First-principles data

| compound | symmetry | system | functional | remark | mean atomic volume [Å3/atom] | expt. |
|---|---|---|---|---|---|---|
| Rb2TaNbO6 | Fm-3m, cubic | - | WC | - | 13.0 | - |
| iridium(IV) selenide | P42/mnm, tetragonal | - | LAK | - | 21.5 | IrSe2 (Pnma): volume 19.35 Å³/atom (diffraction) |
| hcp metallic silver | P63/mmc, hexagonal | under biaxial strain of -2% in the (0001) plane | DFT (LDA) | - | 15.7 | unstrained Ag (P63/mmc): volume 17.81 Å³/atom (diffraction) |
| InGaAl2O6 | R3 | -1.6% biaxial strain in the (0001) plane | DFT-PBE | - | 9.9 | - |
| SiGe | P-6m2, hexagonal | under biaxial strain of +1.6% in the (10-10) plane | DFT (LDA) | - | 21.1 | - |
| B3NP2 | Imm2, orthorhombic | under biaxial strain of +1% in the (100) plane | GFN1-xTB (tight binding) | - | 9.9 | - |
| CsPbF3 | R3c | - | DFT-PBE | - | 23.4 | volume 21.84 Å³/atom (diffraction) |
| rock-salt manganous sulfide | - | under biaxial strain of +1.2% in the (001) plane | MACE-MPA-0 (machine-learned potential) | not the ground state | 17.1 | unstrained MnS (Fm-3m): volume 17.82 Å³/atom (diffraction) |